{"compound": "trigonal LaYO3", "space_group": "P-3m1, No. 164", "method": "GGA-PBEsol", "electron effective mass [m_e]": 1.04}
{"compound": "orthorhombic Ba3MgSn4O12", "space_group": "Pmm2, No. 25", "method": "MACE-MPA-0 (machine-learned potential)", "remark": "without LO-TO splitting", "highest zone-center phonon [cm-1]": 702}
{"compound": "C15 NaPt2", "space_group": "Fd-3m", "method": "SevenNet-l3i5 (machine-learned potential)", "remark": "without LO-TO splitting", "highest zone-center phonon [cm-1]": 226}
{"compound": "cubic ZnTiO3", "space_group": "Pm-3m, No. 221", "system": "at a pressure of 8 GPa", "measured": "ZnTiO3 (R-3) at ambient pressure: band gap 3.1 eV", "method": "BLYP", "calculated band gap [eV]": 0.00}
{"compound": "VReTe4", "space_group": "P-6m2", "system": "at 3 GPa", "method": "HSEsol", "calculated band gap [eV]": 0.00}
{"compound": "tetragonal NaYBi6", "space_group": "P4/mmm, No. 123", "system": "at a pressure of 6 GPa", "method": "GGA-PBEsol", "lattice constant a [Å]": 4.670, "lattice constant c [Å]": 9.713, "density [g/cm³]": 10.70, "mean distance to the nearest neighbour [Å]": 3.303, "shortest distance from Y to its first shell of neighbours [Å]": 3.303, "longest distance from Y to its first shell of neighbours [Å]": 3.375}
{"compound": "tetragonal ordered Ta0.5Nb0.5Ru", "space_group": "P4/mmm, No. 123", "system": "biaxially strained by +1.5% in the (100) plane", "method": "GGA-PBEsol", "calculated band gap [eV]": 0.00}
{"compound": "trigonal Cs2Bi2Fe2O7", "space_group": "P-3m1, No. 164", "method": "PBE+U", "largest spin moment on one atom [μB]": 4.170}
{"compound": "monoclinic Na6Mn2FeO6", "space_group": "C2/c, No. 15", "method": "PBE+U", "volume [Å³/atom]": 13.8}
{"compound": "rhombohedral Cs2GeCl3I3", "space_group": "R3m, No. 160", "system": "lattice fixed to that of Cs2SnCl3I3", "method": "PBEsol0", "calculated band gap [eV]": 1.96}
{"compound": "RbTl2CrO3", "space_group": "Pnma", "method": "r²SCAN", "magnetic moment [μB/atom]": 0.42}
{"compound": "trigonal Pd2In3", "space_group": "P-3m1, No. 164", "measured": "formation enthalpy -276.2 kJ/mol, or -0.5726 eV/atom (powder, 320 K, liquid-tin solution calorimetry)", "method": "GGA-PBEsol", "formation energy [eV/atom]": -0.50}
{"compound": "Hf2ZrO6", "space_group": "Immm", "method": "PBE0", "calculated band gap [eV]": 5.97}
{"compound": "monoclinic ordered Ge0.5Si2.5N4", "space_group": "Pm, No. 6", "system": "uniaxial strain ε = -1.5% along [010]", "method": "GGA-PBE", "energy relative to the unstrained cell [meV/atom]": 3.722, "uniaxial stress, positive in tension [GPa]": -7.187}
{"compound": "SrSi6N8", "space_group": "Imm2", "system": "-1.5% uniaxial strain along [001]", "method": "GGA-PBEsol", "energy relative to the unstrained cell [meV/atom]": 2.774, "uniaxial stress, positive in tension [GPa]": -4.888}
{"compound": "monoclinic LiNbO3", "space_group": "P2_1/c, No. 14", "system": "uniaxial strain ε = -2.25% along [100]", "measured": "unstrained LiNbO3 (R3c): optical gap 3.72 eV (single crystal, nominally pure, congruent composition (Li-deficient), optical transmission edge)", "method": "HSE", "calculated band gap [eV]": 4.89}